Formula & Space group & Case & Theory & Remark & Result & lab value \\
\hline
Sc2CS & R3m & - & r²SCAN & - & lattice constant a 3.430 Å; lattice constant c 18.22 Å; density 3.595 g/cm³; mean distance to the nearest neighbour 2.413 Å; shortest distance from Sc to its first shell of neighbours 2.321 Å; longest distance from Sc to its first shell of neighbours 2.351 Å & - \\
alpha-gallium nitride & - & -1.2% uniaxial strain along [1-100] & r²SCAN & without LO-TO splitting & top optical phonon 698 cm-1 & unstrained GaN (P63mc): highest zone-centre phonon = 692 cm⁻¹ (300 K, inelastic x-ray scattering) \\
WRh5 & P-62m & - & PBEsol & - & bulk modulus 311 GPa & - \\
TiNb2MoN4 & P3m1 & - & RPA@r²SCAN & doubtful: it includes the strain energy of another functional's geometry & energy of formation -1.0 eV/atom & - \\
Ga2BAlN3Sb & Pm & on the lattice of Ga2BAlN3As & HSE06 & - & calculated band gap 0.0 eV & - \\
Y2AgGa & P4/mmm & on the lattice of Y2CuGa & r²SCAN & - & resistivity times mean free path, ρλ (in the basal plane) 16.63 10⁻¹⁶ Ω m²; resistivity times mean free path, ρλ (along c) 16.46 10⁻¹⁶ Ω m² & - \\
WSi5C6 & C222 & - & PBEsol & - & elastic Debye temperature 719.9 K & - \\
SrLaNi2N2 & P-4m2 & - & vdW-DF-cx & - & net moment 0.1 μB/atom & - \\